First-principles data

DFT-r2SCAN run on Zr2CP (P63/mmc) finished: mean Bader effective charge QB of Zr = 1.86 e, mean Bader effective charge QB of C = -2.13 e, mean Bader effective charge QB of P = -1.58 e
r2SCAN+rVV10 run on rubidium sodium neptunium sulfide RbNa2Np3S8 (Cm, monoclinic) finished: CBM effective mass = 3.90 m0
DFT-r2SCAN run on Ti-Ir-Bi compound Ti4IrBi2 (I4/mcm, tetragonal) finished: (ρλ)_max (worst transport axis) = 132 ×10⁻¹⁶ Ω m²
r2SCAN+rVV10 run on Ba6PTe2I3 (C2/m, monoclinic) finished: plasma frequency = 2.84 eV, √⟨v_F²⟩ = 5.84 ×10⁵ m/s, product of electrical resistivity ρ and carrier mean free path λ = 36.6 ×10⁻¹⁶ Ω m², ωp,min = 2.61 eV, largest principal plasma frequency = 2.95 eV, resistivity–mean free path product along the best axis = 34.0 ×10⁻¹⁶ Ω m²
DFT-r2SCAN run on Mg-Ag-Al compound Mg3Ag2Al (Fd-3m, cubic) finished: plasma frequency = 3.20 eV, √⟨v_F²⟩ = 5.75 ×10⁵ m/s, product of electrical resistivity ρ and carrier mean free path λ = 31.2 ×10⁻¹⁶ Ω m²
DFT-r2SCAN run on MnCoCuZn (F-43m) finished: average volume of manganese atoms by Bader partitioning = 11.3 Å³, average volume of cobalt atoms by Bader partitioning = 12.9 Å³, average volume of copper atoms by Bader partitioning = 13.0 Å³, average volume of zinc atoms by Bader partitioning = 12.0 Å³
r2SCAN+U run on scandium zirconium molybdenum oxide ScZrMoO6 (P42nm, tetragonal) finished: shear modulus = 94.8 GPa, tensile modulus = 247 GPa, Poisson's ratio ν = 0.30, theoretical density = 5.03 g/cc, bulk modulus (K) = 210 GPa, universal anisotropy index (5G_V/GR + KV/KR − 6) = 1.3
DFT-r2SCAN run on La6In5Bi (Immm) finished: shortest La–In bond length = 3.36 angstrom, shortest La–Bi bond length = 3.43 angstrom
DFT-r2SCAN run on Y-Ag-Au compound Y2AgAu2 (P4/mbm, tetragonal) finished: occupation n_4d per Y atom = 2.1, EF-referenced center of mass of the occupied Y 4d partial DOS = -2.56 eV, occupation n_4d per Ag atom = 9.8, EF-referenced center of mass of the occupied Ag 4d partial DOS = -4.61 eV, occupation n_5d per Au atom = 9.6, EF-referenced center of mass of the occupied Au 5d partial DOS = -5.26 eV
DFT-r2SCAN run on zirconium manganese germanide ZrMn4Ge6 (Fmm2, orthorhombic) finished: average volume of zirconium atoms by Bader partitioning = 15.9 Å³, average volume of manganese atoms by Bader partitioning = 11.9 Å³, average volume of germanium atoms by Bader partitioning = 18.7 Å³
r2SCAN+rVV10 run on barium samarium indium telluride Ba2SmInTe5 (Cmc21, orthorhombic) finished: atomic volume = 36.6 Å^3/atom; vs measured: volume 35.76 Å³/atom (153 K, diffraction)
DFT-r2SCAN run on barium silver scandium fluoride BaAgScF6 (P-31c, trigonal) finished: shear modulus = 12.5 GPa, tensile modulus = 34.7 GPa, Poisson's ratio ν = 0.38, theoretical density = 4.14 g/cc, bulk modulus (K) = 47.0 GPa, universal anisotropy index (5G_V/GR + KV/KR − 6) = 2.8
r2SCAN+rVV10 run on strontium lanthanum selenide SrLa5Se6 (C2/m, monoclinic) finished: stiffness coefficient c46 = 28.1 GPa
r2SCAN+U+rVV10 run on potassium thallium vanadium chloride K2TlVCl6 (P-1, triclinic) finished: mean V spin moment together with the spin it induces in its surroundings = 2 μB
DFT-r2SCAN run on K3EuGe3O8(OH)2 (Pnma, orthorhombic) finished: net spin moment = 0.32 μ_B/atom
DFT-r2SCAN run on gadolinium osmium aluminum germanide Gd3OsAl3Ge2 (P-62m, hexagonal), 189Os Mössbauer resonance finished: δ(Os) relative to the ¹⁸⁹Ir source = -0.49 mm/s
DFT-r2SCAN run on strontium beryllium fluoride SrBe2F6 (C2/c, monoclinic) finished: electron effective mass at 20° from c* = 0.52 m0, electron m* (∥ b) = 0.61 m0, me* (5° from [10−1]) = 0.62 m0
DFT-r2SCAN run on hafnium gallium nitride Hf2GaN (P63/mmc, hexagonal) finished: wavelength of the dip in reflectivity = 600 nm, reflectivity at the dip = 50 %
DFT-r2SCAN run on ordered Hf0.5Ti0.5Ir (Cmcm, orthorhombic) finished: mean Bader effective charge QB of Hf = 1.76 e, mean Bader effective charge QB of Ti = 1.52 e, mean Bader effective charge QB of Ir = -1.64 e
r2SCAN+rVV10 run on TiTeSe4 (Imma, orthorhombic) finished: shear modulus = 23.3 GPa, tensile modulus = 57.9 GPa, Poisson's ratio ν = 0.24, theoretical density = 5.28 g/cc, bulk modulus (K) = 37.2 GPa, universal anisotropy index (5G_V/GR + KV/KR − 6) = 0.56
DFT-r2SCAN run on zirconium iron germanide Zr6FeGe2 (P-62m, hexagonal) finished: occupation n_4d per Zr atom = 3.1, EF-referenced center of mass of the occupied Zr 4d partial DOS = -1.60 eV, occupation n_3d per Fe atom = 6.7, EF-referenced center of mass of the occupied Fe 3d partial DOS = -2.42 eV, occupation n_4s per Ge atom = 1.4, EF-referenced center of mass of the occupied Ge 4s partial DOS = -8.74 eV
r2SCAN+U run on tin vanadium fluoride SnVF4 (Cmmm, orthorhombic) finished: net spin moment = 0.50 μ_B/atom
r2SCAN+rVV10 run on C7H8Br2 (P-1, triclinic) finished: stiffness coefficient c24 = -0.4 GPa, stiffness coefficient c25 = -2.9 GPa, stiffness coefficient c26 = 0.1 GPa, stiffness coefficient c34 = -0.2 GPa, stiffness coefficient c35 = -1.3 GPa, stiffness coefficient c36 = -3.1 GPa
DFT-r2SCAN run on Y-Pd-Zn compound YPd2Zn9 (I41/amd, tetragonal) finished: occupation n_4d per Y atom = 2.7, EF-referenced center of mass of the occupied Y 4d partial DOS = -2.07 eV, occupation n_4d per Pd atom = 9.6, EF-referenced center of mass of the occupied Pd 4d partial DOS = -3.38 eV, occupation n_3d per Zn atom = 10, EF-referenced center of mass of the occupied Zn 3d partial DOS = -7.49 eV